Simulation summary

PBEsol gives CeNiAs (P63/mmc) (remark: doubtful) an electronic DOS in a window of about ±0.2 eV centered on the Fermi energy of 1.678 states/eV per atom. Experiment gives Ni (Fm-3m) an ordered moment of 0.6 μB (for Ni, reduced to saturation at 0 K). PBEsol predicts that hexagonal close-packed Ni has an electronic DOS in a window of about ±0.2 eV centered on the Fermi energy of 1.953 states/eV per atom, a mean Fermi velocity ⟨v_F⟩ of 2.033 10⁵ m/s, a spin polarisation in the vicinity of the Fermi level of -83.24 % and a largest atomic spin magnetic moment of 0.655 μB. r²SCAN predicts that CuFeMn₆ (Pm3̄) (remark: doubtful) has an electronic DOS in a window of about ±0.2 eV centered on the Fermi energy of 1.176 states/eV per atom, a G_H of 104.3 GPa, an E_Hill of 279.6 GPa, a c11 of 512.0 GPa, a c12 of 181.6 GPa and a c44 of 76.00 GPa. PBE gives PdPtSi₂ (Pmn2₁) (+3% strain along [010], no Poisson relaxation) an electronic DOS in a window of about ±0.2 eV centered on the Fermi energy of 0.250 states/eV per atom. PBE gives PdNi (P3̄m1) (-1.5% uniaxial strain parallel to [11̄00]) an electronic DOS in a window of about ±0.2 eV centered on the Fermi energy of 1.979 states/eV per atom, a mean Fermi velocity ⟨v_F⟩ of 2.006 10⁵ m/s, a spin polarisation in the vicinity of the Fermi level of -74.95 %, a largest atomic spin magnetic moment of 0.814 μB, an energy relative to the unstrained structure of 1.430 meV/atom and a longitudinal stress in uniaxial tension (+) or compression (−) of -2.350 GPa. r2SCAN+D3(BJ) gives GaAgOS (Pmm2) (-2.4% isotropic strain within the (010) plane) an electronic DOS in a window of about ±0.2 eV centered on the Fermi energy of 0.079 states/eV per atom. PBE gives CdSnSeTe (P4/mmm) (using the SnGeSeTe cell parameters) an electronic DOS in a window of about ±0.2 eV centered on the Fermi energy of 0.218 states/eV per atom and a mean Fermi velocity ⟨v_F⟩ of 6.843 10⁵ m/s. PBEsol gives Sb₂AlP₂As (P3m1) an electronic DOS in a window of about ±0.2 eV centered on the Fermi energy of 0.091 states/eV per atom.